DFT results

Crystal & Symmetry & Method & Volume [Å³ per atom] & experiment \\
\hline
Nb6IrSi & F4132 & r²SCAN & 16.8 & - \\
MgP4Te & Pmn21 & r2SCAN+rVV10 & 22.7 & - \\
Pd7AuGe & Imm2 & PBEsol & 14.8 & - \\
phosphoric anhydride & C2/c & r²SCAN & 9.4 & P2O5 (Pnma): volume 11.69 Å³/atom (diffraction) \\
CuBS2 & Pna21 & HSE06 & 14.2 & - \\
GeSiSe4 & I-4 & r²SCAN & 27.3 & - \\
TlHoSe2 & R-3m & r2SCAN+rVV10 & 28.3 & - \\
CsCuPSe3 & P21/c & r²SCAN & 29.3 & - \\
Ti2In5 & P4/mbm & r²SCAN & 21.6 & - \\
scandium nickel borocarbide & P4/mmm & r²SCAN & 9.9 & - \\
Na12Mg8GeTe12 & Im-3 & r²SCAN & 29.6 & - \\
Co4RhIr & P4/mmm & r²SCAN & 12.3 & - \\
MgSb2(BF4)2F6 & R3 & r2SCAN+rVV10 & 13.0 & - \\
TcRh & Pmma & r²SCAN & 13.8 & - \\
HgGa2Al2 & R-3m & r2SCAN+rVV10 & 18.4 & - \\
NaLa3In2Se8 & I-42d & r²SCAN & 28.8 & - \\
GePo & R3m & r2SCAN+rVV10 & 29.4 & - \\
Fe8Co3Cu & P4/mmm & r²SCAN & 11.5 & - \\
Co5Ge2B & I4/mcm & r²SCAN & 10.7 & - \\
Ca3Ti2O7 & Cmc21 & HSEsol & 11.6 & - \\
C29H4 & P-1 & r2SCAN+rVV10 & 8.2 & - \\
MgZrSb2O8 & Immm & r²SCAN & 11.8 & - \\
NH3OF4 & P1 & r2SCAN+rVV10 & 10.7 & - \\
CaV2O4 & Fddd & r2SCAN+U & 12.0 & CaV2O4 (Pnma): volume 10.54 Å³/atom (diffraction) \\
YIr(BO3)2 & R-3 & r²SCAN & 10.5 & - \\
CuAlSi & P63/mmc & r²SCAN & 13.9 & - \\
yttrium(III) nitride & P63/mmc & HSE06 & 14.4 & YN (Fm-3m): volume 14.50 Å³/atom (diffraction) \\
Li5NbO5 & C2/m & r²SCAN & 9.7 & - \\
ordered ZnZr0.75Ti0.25N2 & P3m1 & PBEsol & 11.7 & - \\
NaLi11Ag6BiSb5 & P-4m2 & r²SCAN & 18.7 & - \\
Ca2AlVO6 & P21/c & r2SCAN+U & 10.3 & - \\
Mg3MnO4 & Pm-3m & r2SCAN+U & 9.8 & - \\